Simulation summary

| Crystal | Space group | System | Method | Remark | Volume [Å³/atom] | lab value |
|---|---|---|---|---|---|---|
| CsNa2Au3Bi2 | R-3m, rhombohedral | - | PET-OMAD-S (machine-learned potential) | - | 30 | - |
| Mo | - | - | PET-OMAD-S (machine-learned potential) | - | 15 | volume = 15.58 Å³/atom (diffraction) |
| SrLuAgS3 | Cmcm | - | DFT (r2SCAN) | - | 22 | - |
| CuPt-ordered InAlP2 | - | at 1 GPa | DFT (r2SCAN) | - | 23 | - |
| Ba2ZnO2Cl2 | C2/m, monoclinic | - | SCAN+rVV10 | - | 23 | - |
| LiTaO3 | P-1, triclinic | - | DFT (r2SCAN) | - | 12 | LiTaO3 (R3c): volume = 10.57 Å³/atom (293 K, diffraction) |
| Ge3C5 | P1 | - | HISS+SOC | - | 11 | - |
| InTeS | Cmcm, orthorhombic | at 4.5 GPa | hybrid DFT (HSE06) | - | 24 | - |
| K2NaBr3 | Immm, orthorhombic | - | hybrid DFT (HSE06) | - | 34 | - |
| Hg7S5Te2 | R3m, rhombohedral | - | hybrid DFT (HSE06) | - | 28 | - |
| Mn6N | P-31m | +0.8% biaxial strain in the (0001) plane | SevenNet-l3i5 (machine-learned potential) | - | 11 | - |
| Zr3TaN | Pm-3m, cubic | - | r2SCAN+SOC | - | 18 | - |
| HgIn2Se4 | P-42m | - | DFT (PBEsol) | - | 28 | HgIn2Se4 (I-4): volume = 28.00 Å³/atom (diffraction) |
| Zr2Ga | P6_3/mmc, hexagonal | - | hybrid DFT (HSE06) | - | 20 | Zr2Ga (I4/mcm): volume = 20.39 Å³/atom (diffraction) |
| Ba2AgAuAsP | Cm, monoclinic | - | DFT (PBEsol) | doubtful: it relaxed to a cell whose proportions differ from the given one's by over 8% | 26 | - |
| IrSn2 | I4/mcm, tetragonal | - | DFT (r2SCAN) | - | 20 | IrSn2 (Fm-3m): volume = 21.22 Å³/atom (diffraction) |
| SrBiBS4 | C2/m, monoclinic | - | MACE-MPA-0 (machine-learned potential) | - | 24 | - |
| Y2RuPtZn | Imm2, orthorhombic | - | r2SCAN+rVV10 | - | 20 | - |
| Ti6PdIn | Pm-3 | - | r2SCAN+SOC | - | 17 | - |
| SrMg3S4 | P4/mmm, tetragonal | - | DFT (PBEsol) | - | 20 | - |
| MgMnNi4Au2N2 | I4/mmm, tetragonal | (100)-plane biaxial strain: -2% | MACE-MPA-0 (machine-learned potential) | not the ground state | 12 | - |
| MgSiN2 | P3m1, trigonal | - | rMS-RPBEl | - | 11 | - |
| Ag2GaBO4 | I-4 | - | N12-SX | - | 11 | - |
| AlBN2 | P3m1 | +1% biaxial strain in the (0001) plane | PET-MAD-S 1.6 (machine-learned potential) | - | 8 | - |